{"formula": "skutterudite IrSb3", "xc": "r2SCAN-L", "formation energy [eV per atom]": -0.34, "measured": "formation enthalpy -182 kJ/mol (powder, high-temperature direct synthesis calorimetry)"}
{"formula": "KEuPSe4", "sg": "P21/m", "xc": "LAK", "formation energy [eV per atom]": -1.10}
{"formula": "alpha-VIr", "sg": "Cmmm", "xc": "rev-vdW-DF2", "formation energy [eV per atom]": -0.54}
{"formula": "Ca2N", "sg": "R-3m", "xc": "vdW-DF3-opt2", "formation energy [eV per atom]": -0.92}
{"formula": "HfAu2", "sg": "I4/mmm", "xc": "BEEF-vdW", "formation energy [eV per atom]": -0.48}
{"formula": "cubic LuH2", "xc": "SCAN", "formation energy [eV per atom]": -0.76, "measured": "formation enthalpy -208 kJ/mol"}
{"formula": "LiF", "xc": "r2SCAN", "formation energy [eV per atom]": -3.17, "measured": "formation enthalpy -144.7 kcal/mol (298 K)"}
{"formula": "GdFeO3 perovskite", "xc": "HSE06+D3", "formation energy [eV per atom]": -2.78, "measured": "formation enthalpy -1360 kJ/mol (298.15 K, solid-state electrochemical cells and DSC)"}
{"formula": "stannite Cu2ZnSnSe4", "xc": "r2SCAN+rVV10", "formation energy [eV per atom]": -0.46, "measured": "Cu2ZnSnSe4 (I-4): formation enthalpy -391.91 kJ/mol (298 K, calorimetry from elements)"}
{"formula": "BiSeI", "sg": "Pnma", "xc": "vdW-DF2", "formation energy [eV per atom]": -0.41, "measured": "formation enthalpy -102.4 kJ/mol (powder, 298 K, EMF with an ionic-liquid electrolyte)"}
{"formula": "Ga2Sn2S5", "sg": "Pna21", "xc": "r2SCAN0", "formation energy [eV per atom]": -0.71}
{"formula": "NaCl-type ThN", "xc": "LDA", "formation energy [eV per atom]": -1.85, "measured": "formation enthalpy -93.5 kcal/mol (single crystal, 298 K)"}
{"formula": "Fe2(SeO3)3", "sg": "P63/m", "xc": "PBE0", "formation energy [eV per atom]": -1.11, "measured": "Fe2(SeO3)3 (phase not stated): formation enthalpy -1706.2 kJ/mol (298 K)"}
{"formula": "trirutile ZnSb2O6", "xc": "SCAN", "formation energy [eV per atom]": -1.53}
{"formula": "EuPO4", "sg": "P21/c", "xc": "LDA", "formation energy [eV per atom]": -3.10, "measured": "formation enthalpy -1870 kJ/mol (powder, 298 K, oxide melt solution calorimetry)"}
{"formula": "InAs", "xc": "BEEF-vdW", "formation energy [eV per atom]": -0.23, "measured": "formation enthalpy -58.6 kJ/mol (298 K)"}
{"formula": "Ag2PdO2", "sg": "Immm", "xc": "optB86b-vdW", "formation energy [eV per atom]": -0.28}
{"formula": "antifluorite Na2Se", "sg": "Fm-3m", "xc": "BEEF-vdW", "formation energy [eV per atom]": -1.11, "measured": "formation enthalpy -343 kJ/mol (cubic, 298 K)"}
{"formula": "FeGe2", "sg": "I4/mcm", "xc": "r2SCAN+D3", "formation energy [eV per atom]": 0.05}
{"formula": "CdI2-type CoBr2", "xc": "PBEsol", "formation energy [eV per atom]": -0.27, "measured": "formation enthalpy -220.9 kJ/mol (C6, 298 K)"}
{"formula": "Cs2CuNbSe4", "sg": "Fddd", "xc": "HSE06+D3", "formation energy [eV per atom]": -1.08}
{"formula": "BaTm2ZnO5", "sg": "Pnma", "xc": "HSE06+D3", "formation energy [eV per atom]": -3.17}
{"formula": "La4InSbS9", "sg": "P41212", "xc": "PBE", "formation energy [eV per atom]": -1.62}
{"formula": "Bi4Ge3O12", "sg": "I-43d", "xc": "r2SCAN+D4", "formation energy [eV per atom]": -1.65}